Calculated properties

Compound; Symmetry; Case; Theory; Remark; Result; lab value
ordered SnS0.75Se1.25; P3m1; same cell size and shape as Mo4S3Se5; LDA; -; mean density of states in a window of roughly ±0.4 eV centred on EF 0.613 states/eV per atom; -
wurtzite MgTe; -; +0.75% (0001) biaxial strain; rSCAN; -; directionally averaged hole effective mass (harmonic mean) 0.505 m_0; -
wurtzite InP; P63mc; ε_[0001] = +3%, uniaxial; revPBE; -; calculated bandgap energy 0.25 eV; InP (P63mc): band gap = 1.42 eV (nanostructure, 300 K, photoluminescence)
orthorhombic GeS; Pnma; -; LDA; -; atomic volume 19.0 Å³/atom; volume = 20.48 Å³/atom (diffraction)
ordered Cd0.5Zn0.5Te; Pmn21; +1% (001) biaxial strain; r2SCAN; -; "distance from zinc to the furthest atom in its first coordination sphere 2.702 Å; ε⊥ (normal to the (001) plane) -0.654 %"; -
NbS2; P63/mmc; -; PBE+D3(BJ); -; atomic volume 18.1 Å³/atom; -
2H-WSe2; P63/mmc; +3% biaxial strain in the (0001) plane, other dimensions held; PBE+D3(BJ); doubtful; total (electronic + ionic) dielectric constant 13.3; unstrained WSe2 (P63/mmc): static permittivity = 9 (along c)
TaNSe; P21/c; -; SevenNet-0 (machine-learned potential); doubtful: it relaxed to a cell whose proportions differ from the given one's by over 8%; "G_VRH 39.69 GPa; Young's modulus (Voigt–Reuss–Hill average) 108.2 GPa; VRH Poisson's ratio 0.363; vL (polycrystal) 4.204 km/s; polycrystalline transverse sound velocity 1.950 km/s; Debye temperature from elastic wave velocities 268.0 K"; -
ordered ZnS0.5Se0.5; P3m1; (0001) in-plane biaxial strain of -4.5%, no out-of-plane cell relaxation; PBE+D3; -; conduction-band effective mass 0.15 m_0; -
GdCuSn; P63mc; +2% uniaxial strain along [1-100]; PBE; -; magnetic moment per atom 2.35 μB/atom; -
Na2NiO2; I4/mmm; -; PBE; "not the ground state; doubtful: it includes the strain energy of another functional's geometry"; ΔHf -1.16 eV/atom; -
SrMn2B2O7; R32; -; PBE+U; -; "lattice constant a 5.116 Å; c lattice constant 25.36 Å"; -